Calculated properties

Calculations on Mg3 O4 Zn1 [Imm2] (uniaxial strain ∥ [100]: -2%) with HSE06@PBE yield a computed min. direct gap of 4.312 eV.
With GW (G0W0 from PBEsol), we obtain for A-type Y₂O₃ [P3̄m1] (under biaxial strain of +2% in the (112̄0) plane) a computed min. direct gap of 5.916 eV. Experiment gives unstrained Y2O3 (Ia-3) a band gap of 5.6 eV (approximate).
Calculations on Al1 Ga3 In2 N6 [P3m1] with HSE06@PBE yield a computed min. direct gap of 1.639 eV.
Calculations on Ca1 O6 Sn1 Ti2 [Pmm2] with r²SCAN+rVV10 yield a computed min. direct gap of 2.278 eV.
Calculations on B3 Ga1 N2 P2 [Imm2] (under biaxial strain of +1.6% in the (010) plane) with PBE+D3(BJ) yield a computed min. direct gap of 1.595 eV.
Calculations on Al2 As1 Sb1 [R3m] (under biaxial strain of +2.4% in the (101̄0) plane) with revPBE+D3(BJ) yield a computed min. direct gap of 0.369 eV.
With GGA-PBE, we obtain for In1 O9 P3 [Cc] (under biaxial strain of +1.6% in the (001) plane) a computed min. direct gap of 4.239 eV.
With HSE, we obtain for CdSnO3 [Pnma] a computed min. direct gap of 2.496 eV. As measured, it has a band gap of 3.0 eV (powder).
With PBEsol0, we obtain for GeSi7 [P-43m] a computed min. direct gap of 1.544 eV.
With HSE06@PBE, we obtain for InGa3SeS3 [P3m1] (+1.6% biaxial strain in the (0001) plane, other dimensions held) a computed min. direct gap of 1.591 eV.
With HSE, we obtain for a sheet of Al1 P1 S4 a computed min. direct gap of 3.328 eV.
With PBE+D3(BJ), we obtain for CdHgBr4 [P-4m2] (+2% biaxial strain in the (001) plane, other dimensions held) a computed min. direct gap of 1.716 eV.
With GW (G0W0 from PBE), we obtain for zinc-blende HfC a computed min. direct gap of 0.550 eV.
With WC, we obtain for a sheet of GeBi2Te4 (remark: doubtful) a computed min. direct gap of 1.196 eV.
With HSE06@PBE, we obtain for In5 P4 Sb1 [I4̄] a computed min. direct gap of 1.025 eV.
Calculations on Al2 Ba1 Hf1 O6 [P2₁/m] with GGA-PBE yield a computed min. direct gap of 2.387 eV.
Calculations on YInN2 [R-3m] with HSE06@PBE yield a computed min. direct gap of 3.057 eV.
With PBE+D3(BJ), we obtain for Au1 Cl1 I1 Li1 [Pmm2] a computed min. direct gap of 1.288 eV.
Calculations on Hf1 La2 O6 Sr1 [P2₁/c] (under +3.6% shear between [001] and [010]) with r²SCAN yield a computed min. direct gap of 5.310 eV.
With GGA-PBE, we obtain for Cd1 Te2 Zn1 [P4̄m2] a computed min. direct gap of 0.920 eV.
Calculations on S2 Sn1 Zn1 [P6̄m2] with HSE06@PBE yield a computed min. direct gap of 1.245 eV.
Calculations on ZnIn2Te4 [I-4] (at 1.5 GPa) with HSE06@PBE yield a computed min. direct gap of 1.629 eV. In experiments on ZnIn2Te4 (I-4) at ambient pressure, the smallest direct gap is 1.87 eV (reflectivity).
With HSE06@PBE, we obtain for PbFCl-type ZrOS (uniaxial strain ∥ [110]: +2%) a computed min. direct gap of 1.847 eV.
Calculations on a sheet of S8 Sn2 Ti1 Zr1 (biaxial strain ε∥ = +3%) with r²SCAN yield a computed min. direct gap of 0.661 eV.
Calculations on B1 N2 Sc1 [P3m1] (with the lattice vectors of AlBN₂) with GGA-PBE yield a computed min. direct gap of 2.122 eV.
Calculations on Ag1 Li1 O1 [I4/mmm] with GGA-PBEsol yield a computed min. direct gap of 1.628 eV.
With HSE, we obtain for In1 N6 Sc5 [C2/m] a computed min. direct gap of 2.335 eV.
Calculations on MgAl2O4 spinel [Fd-3m] with GGA-PBEsol yield a computed min. direct gap of 5.230 eV.
Calculations on ZrO2 [P42/mnm] (on the lattice of TiO2) with SCAN yield a computed min. direct gap of 4.676 eV. Experiment gives unstrained ZrO2 (monoclinic, P21/c) a smallest direct gap of 5.3 eV (electron energy loss spectroscopy).
Calculations on Mg1 O4 Sr1 [I422] with GGA-PBEsol yield a computed min. direct gap of 2.790 eV.
Calculations on Hf1 O4 Ti1 [P4̄m2] with GW (G0W0 from LDA) yield a computed min. direct gap of 3.973 eV.
With GW (G0W0 from PBE), we obtain for Ba2 O6 Ti1 Zr1 [P4mm] (initial space group Cm) a computed min. direct gap of 3.968 eV.